CuAl (space group Pm-3m); r2SCAN; volume 12.9 Å³/atom [measured: CuAl (C2/m): volume 14.03 Å³/atom (diffraction)]
dolomite-type CdMgC2O6 (space group R-3); PBE+D3; volume 10.8 Å³/atom [measured: volume 10.30 Å³/atom (diffraction)]
wurtzite CdSe, biaxially strained by -3% in the (0001) plane; PBEsol; lowest optical phonon at the zone centre (negative if imaginary) 29.75 cm⁻¹; mean lattice thermal conductivity at 300 K 5.388 W/(m K); lattice thermal conductivity across the c axis at 300 K 4.622 W/(m K); lattice thermal conductivity along the c axis at 300 K 6.919 W/(m K); mean lattice thermal conductivity at 300 K with a single isotope of each element 5.512 W/(m K) [measured: unstrained CdSe (P63mc): thermal conductivity 0.063 W/(cm K) (300 K); unstrained CdSe (hexagonal, P63mc): thermal conductivity 6.9 W/(m K) (single crystal, along c); unstrained CdSe (hexagonal, point group 6mm, P63mc): thermal conductivity 6.2 W/(m K) (single crystal, in the basal plane, 293 K)]
TiTaAg2 (space group P-6m2); PBEsol (remark: doubtful: the average over energy may be far from the value at the Fermi level itself, and can even change the other way); density of states within about 0.2 eV of the Fermi level 0.959 states/eV per atom